First-principles data

We ran MS1 on a CuGe₂P₃(100) slab (#44) (t_film = 7.6 Å) (remark: doubtful: the gap is so narrow that the bands may be crossed or inverted) and found that its computed Eg (direct) is 0.099 eV. Measurements on bulk CuGe2P3 (E1, F-43m) find an optical gap of 0.9 eV (powder, 300 K, diffuse reflection).
We ran HISS on a (010) film of SiS2 (about 12 Å thick, with O for the outermost S) and found that its computed Eg (direct) is 4.792 eV.
We ran HSE06 on a RuAsSe(100) slab (#14) (t_film = 11.2 Å) and found that its computed Eg (direct) is 0.890 eV.
When a Zn₄MgO₅(010) slab (#71) (t_film = 8.5 Å) is calculated with HSE06, the computed Eg (direct) is 2.838 eV. Experimentally, Zn0.8Mg0.2O (alloy, Fm-3m) has a smallest direct gap of 4.73 eV (film, abstract says band gap).
We ran LDA on an atomically thin sheet of P₂S₃ (#31) (4-layer-thick film) and found that its computed Eg (direct) is 2.338 eV.
We ran r²SCAN+rVV10 on a SnPbCa₂O₆(010) slab (#14) (t_film = 11.6 Å) and found that its computed Eg (direct) is 1.356 eV.
When a Ni₂ZrCaSb₂(112̄0) slab (#160) (t_film = 4.3 Å) is calculated with r²SCAN, the computed Eg (direct) is 0.540 eV.
When an AlInSc₂N₄(110) slab (#99) (t_film = 4.5 Å) is calculated with GGA-PBEsol, the computed Eg (direct) is 1.564 eV.
When the (100) surface of AgCd2GaS4 (I-42m) (11.5 Å film) is calculated with HSE12, the computed Eg (direct) is 2.628 eV. In the lab, bulk AgCd2GaS4 (Pmn21) shows a band gap of 2.28 eV (single crystal, 297 K, optical absorption edge).
We ran TASK on CrCa₂N₃ (#2) and found that its computed Eg (direct) is 1.296 eV.
When a PbHfSr₂O₆(010) slab (#14) (t_film = 5.9 Å) is calculated with HSE06, the computed Eg (direct) is 3.503 eV.
When a GaInAsSb(010) slab (#8) (t_film = 8.6 Å) is calculated with sX-LDA, the computed Eg (direct) is 1.261 eV.